{"formula": "SrPt5", "sg": "P6/mmm", "xc": "AM05", "remark": "doubtful: it includes the strain energy of another functional's geometry", "energy of formation [eV per atom]": -0.48}
{"formula": "monoclinic Zr2GeSi3", "sg": "C2, monoclinic", "xc": "MS2", "remark": "doubtful: it includes the strain energy of another functional's geometry", "energy of formation [eV per atom]": -0.51}
{"formula": "InAuP2", "sg": "R3m", "xc": "r2SCAN", "remark": "doubtful: it includes the strain energy of another functional's geometry", "energy of formation [eV per atom]": 0.03}
{"formula": "rhombohedral hafnium niobium nitride Hf4NbN5", "sg": "R-3m, rhombohedral", "xc": "PBEsol", "energy of formation [eV per atom]": -1.84}
{"formula": "tetragonal barium calcium titanium oxide BaCaTi2O6", "sg": "I-42m, tetragonal", "xc": "PBEsol", "energy of formation [eV per atom]": -3.20}
{"formula": "tetragonal Ga4SbAs2P", "sg": "P-42m, tetragonal", "xc": "PET-OMAD-S+D3(BJ) (machine-learned potential)", "energy of formation [eV per atom]": -0.21}
{"formula": "La2TiFeO6", "sg": "P4/mmm", "xc": "PBEsol", "energy of formation [eV per atom]": -2.91}
{"formula": "trigonal TaMoS2Se2", "sg": "P3m1, trigonal", "xc": "PBEsol", "remark": "doubtful: it includes the strain energy of another functional's geometry", "energy of formation [eV per atom]": -0.91}
{"formula": "tetragonal zinc lead selenide ZnPbSe2", "sg": "P4mm, tetragonal", "xc": "MACE-MPA-0 (machine-learned potential)", "energy of formation [eV per atom]": -0.36}
{"formula": "Sc2FeBiO6", "sg": "R3", "xc": "PBEsol", "energy of formation [eV per atom]": -2.37}
{"formula": "Sb4Se3S3", "case": "two-dimensional structure", "xc": "r2SCAN+rVV10", "remark": "doubtful: it includes the strain energy of another functional's geometry", "energy of formation [eV per atom]": -0.17}
{"formula": "tetragonal intermetallic Fe2Ni", "sg": "I4/mmm, tetragonal", "xc": "PBE", "energy of formation [eV per atom]": -0.01}
{"formula": "orthorhombic InBNSb", "sg": "Pmm2, orthorhombic", "xc": "PBEsol", "energy of formation [eV per atom]": -0.02}
{"formula": "YNi5", "sg": "P6/mmm", "xc": "RPBE", "remark": "doubtful: it includes the strain energy of another functional's geometry", "energy of formation [eV per atom]": -0.29, "experiment": "formation enthalpy = -204.6 kJ/mol (298 K, experimental value quoted from Pasturel et al.)"}
{"formula": "NbGe2", "sg": "Pnma", "xc": "r2SCAN", "remark": "doubtful: it includes the strain energy of another functional's geometry", "energy of formation [eV per atom]": -0.25, "experiment": "NbGe2 (P6222): formation enthalpy = -20.8 kcal/mol, or -0.301 eV/atom (298 K)"}
{"formula": "rhombohedral intermetallic NiAg", "sg": "R-3m, rhombohedral", "xc": "PBE", "energy of formation [eV per atom]": 0.27}
{"formula": "BaPb7Zn4S12", "sg": "Pm", "xc": "revTPSS", "remark": "doubtful: it includes the strain energy of another functional's geometry", "energy of formation [eV per atom]": -0.71}
{"formula": "cubic intermetallic LuCu2Li", "sg": "Fm-3m, cubic", "xc": "PBE+D3(BJ)", "energy of formation [eV per atom]": -0.06}
{"formula": "orthorhombic tantalum tungsten molybdenum phosphide Ta2WMoP4", "sg": "Pmm2, orthorhombic", "xc": "SCAN", "remark": "doubtful: it includes the strain energy of another functional's geometry", "energy of formation [eV per atom]": -0.69}
{"formula": "monoclinic lead strontium fluoride PbSr3F8", "sg": "C2/m, monoclinic", "xc": "PW91", "remark": "doubtful: it includes the strain energy of another functional's geometry", "energy of formation [eV per atom]": -3.56}
{"formula": "tetragonal SrNa2SiS4", "sg": "I-42m, tetragonal", "xc": "r2SCAN", "energy of formation [eV per atom]": -1.50}
{"formula": "Cd3MgS4", "sg": "Cmmm", "xc": "PBEsol", "energy of formation [eV per atom]": -0.76}
{"formula": "rhombohedral Al2AsSb", "sg": "R3m, rhombohedral", "xc": "MACE-MPA-0 (machine-learned potential)", "energy of formation [eV per atom]": -0.29}
{"formula": "monoclinic Co2CaGe2O8", "sg": "Cc, monoclinic", "xc": "PBE+U", "energy of formation [eV per atom]": -1.99}
{"formula": "Sc3YAlN5", "sg": "R3m", "xc": "r2SCAN", "energy of formation [eV per atom]": -1.89}
{"formula": "trigonal Ga3In3N4As2", "sg": "P3m1, trigonal", "xc": "r2SCAN", "remark": "doubtful: it includes the strain energy of another functional's geometry", "energy of formation [eV per atom]": -0.03}
{"formula": "cubic intermetallic PdFe", "sg": "Pm-3m, cubic", "xc": "PET-OMat-S (machine-learned potential)", "remark": "not the ground state", "energy of formation [eV per atom]": 0.06}
{"formula": "rhombohedral Si4Ge5C", "sg": "R3m, rhombohedral", "xc": "PBE", "remark": "doubtful: it includes the strain energy of another functional's geometry", "energy of formation [eV per atom]": 0.27}
{"formula": "trigonal GeBiGa3Te7", "sg": "P3m1, trigonal", "xc": "PET-OMAD-S (machine-learned potential)", "remark": "doubtful: it includes the strain energy of another functional's geometry", "energy of formation [eV per atom]": -0.16}
{"formula": "rhombohedral scandium aluminum oxide ScAl3O6", "sg": "R3, rhombohedral", "xc": "r2SCAN", "energy of formation [eV per atom]": -3.40}
{"formula": "hexagonal Cu2Ba2PSb", "sg": "P-6m2, hexagonal", "xc": "PET-OMAD-S (machine-learned potential)", "energy of formation [eV per atom]": -0.68}
{"formula": "tetragonal intermetallic SrZrPd4Ga4", "sg": "P4mm, tetragonal", "xc": "MACE-MPA-0 (machine-learned potential)", "energy of formation [eV per atom]": -0.63}